## ZrGeO4 in I41/a, +2.25% shear strain between [100] and [001]
DFT (r2SCAN) results
strain energy: 1.343 meV atom⁻¹
τ_shear: 1.804 GPa

## Ru3Ni2Cu in P4mm, -2.25% equibiaxial strain in (001), other strain components zero
DFT (r2SCAN) results
average nearest-neighbor distance: 2.510 Å
shortest Ni nearest-neighbour distance: 2.441 Å
maximum distance from Ni to its first-shell neighbors: 2.574 Å

## CrMn2I6 in C2/m, ε_biax = +0.5% in the (001) plane
vdW-DF results
magnetization M: 1.56 Bohr magnetons per atom

## La3RuSn in Pm-3m
DFT-PBEsol results
volume per atom: 30.9 Å^3/atom

## LaInCaTe3 in Cmcm
hybrid DFT (HSE06) results
enthalpy of formation: -1.23 eV per atom

## WTeO6 in P2/m
PET-OMat-S (machine-learned potential) results
remark: without LO-TO splitting
highest Γ-point phonon frequency: 993 cm⁻¹

## MgPb3TeS2Se in P1
DFT (r2SCAN) results
electron band mass: 0.30 m₀

## Ba2ZnSeO6 in Fm-3m
DFT (LDA) results
bulk elastic modulus: 140 GPa

## MnPd in P4/mmm, +0.75% strain applied along the [001] axis
DFT-PBEsol results
a: 2.774 Å
cell parameter along the c axis: 3.648 Å
volumetric mass density: 9.548 g/cc
average nearest-neighbor distance: 2.678 Å
shortest Mn nearest-neighbour distance: 2.678 Å
maximum distance from Mn to its first-shell neighbors: 2.774 Å
expt.: unstrained MnPd (P4/mmm): a = 2.877, c = 3.585 Å (diffraction)

## SrLaRu2Pb2 in P4mm, with the lattice vectors of SrLaRu2Ge2
OFR2 results
near-Fermi-level density of states (DOS, window half-width ≈ 0.2 eV): 0.917 states/eV per atom

## MoRu6Co3 in P3m1, ε_biax = +2% in the (10-10) plane
DFT-PBEsol results
volume per atom: 13.1 Å^3/atom

## C23H11F5O2S2 in P-1
PET-OMat-S+D3(BJ) (machine-learned potential) results
remark: doubtful: the cell isn't fully relaxed
lowest zone-center optical phonon frequency (negative if imaginary): -68.60 cm⁻¹

## CrVO4 (chromium(III) vanadate) in C2/m
DFT (r2SCAN) results
magnetization M: 0.50 Bohr magnetons per atom

## CsGaTe2 in Ama2
DFT-PBEsol results
hole effective mass (harmonic mean over directions): 0.570 m₀

## Sc4P2Se3 in C2/m
BEEF-vdW results
volume per atom: 23.2 Å^3/atom

## Nb3Mo13 in Amm2
DFT (r2SCAN) results
a: 8.964 Å
b-axis length: 6.357 Å
cell parameter along the c axis: 9.000 Å
volumetric mass density: 9.882 g/cc
average nearest-neighbor distance: 2.735 Å
shortest Nb nearest-neighbour distance: 2.747 Å

## BaHfSb2O8 in C2/m, ε_biax = +0.75% in the (001) plane
hybrid DFT (HSE06) results
computed E_gap: 4.30 eV

## A15 Nb3Ir
MACE-MPA-0 (machine-learned potential) results
bulk elastic modulus: 202 GPa

## Co2AlSi2 in P-3m1
hybrid DFT (HSE06) results
volume per atom: 11.9 Å^3/atom

## BeCdHgSe3 in P3m1
DFT-PBEsol results
remark: doubtful: the gap is so narrow that the bands may be inverted
electron band mass: 0.04 m₀

## TlLuTe2 in P63/mmc
DFT (r2SCAN) results
volume per atom: 33.8 Å^3/atom

## V4PbC2As in P-6m2
PET-OMat-S (machine-learned potential) results
enthalpy of formation: -0.39 eV per atom

## Ba2MnZnO2SeS in P3m1, spins ferromagnetic
DFT (r2SCAN) results
maximum site-projected spin moment: 4.373 μB

## BeSe2 in Pnnm
GLLB-SC results
computed min. direct gap: 1.113 eV